First-principles data

* B8P7N (P3m1): GFN1-xTB (tight binding) Vickers hardness (empirical model) 22.24 GPa, aggregate compressional wave velocity V_P 11.23 km s⁻¹, polycrystalline transverse sound velocity 7.053 km s⁻¹, θ_D^el 1036 K
* GaSb: GGA-PBEsol Vickers hardness (empirical model) 4.648 GPa, aggregate compressional wave velocity V_P 4.083 km s⁻¹, polycrystalline transverse sound velocity 2.351 km s⁻¹, θ_D^el 254.3 K [experiment: Knoop hardness 448 kgf/mm² (zincblende, 300 K), longitudinal speed of sound 4.3 km/s, transverse speed of sound 2.52 km/s, Debye temperature 269 K (cubic, 300 K)]
* cubic BAs (F-43m): PET-OMAD-S (machine-learned potential) Vickers hardness (empirical model) 16.27 GPa, aggregate compressional wave velocity V_P 7.290 km s⁻¹, polycrystalline transverse sound velocity 4.542 km s⁻¹, θ_D^el 623.8 K [experiment: Knoop hardness 19 GPa, Debye temperature 668 K (single crystal, calorimetric, low-temperature heat capacity)]
* In4P3Sb (P-43m): GFN1-xTB (tight binding) Vickers hardness (empirical model) 2.358 GPa, aggregate compressional wave velocity V_P 4.096 km s⁻¹, polycrystalline transverse sound velocity 1.775 km s⁻¹, θ_D^el 196.1 K
* zinc-blende InSb (F-43m): GGA-PBEsol Vickers hardness (empirical model) 3.130 GPa, aggregate compressional wave velocity V_P 3.521 km s⁻¹, polycrystalline transverse sound velocity 1.913 km s⁻¹, θ_D^el 194.8 K [experiment: Knoop hardness 2.2 GPa, longitudinal speed of sound 3.59 km/s (293 K), transverse speed of sound 1.91 km/s (293 K), Debye temperature 200 K (calorimetric, limit at 0 K)]
* cubic Ga3BP4 (P-43m): GGA-PBE Vickers hardness (empirical model) 9.139 GPa, aggregate compressional wave velocity V_P 6.731 km s⁻¹, polycrystalline transverse sound velocity 3.970 km s⁻¹, θ_D^el 494.4 K
* cubic Sn3Ge5 (P-43m): GGA-PBEsol Vickers hardness (empirical model) 5.069 GPa, aggregate compressional wave velocity V_P 4.260 km s⁻¹, polycrystalline transverse sound velocity 2.468 km s⁻¹, θ_D^el 271.5 K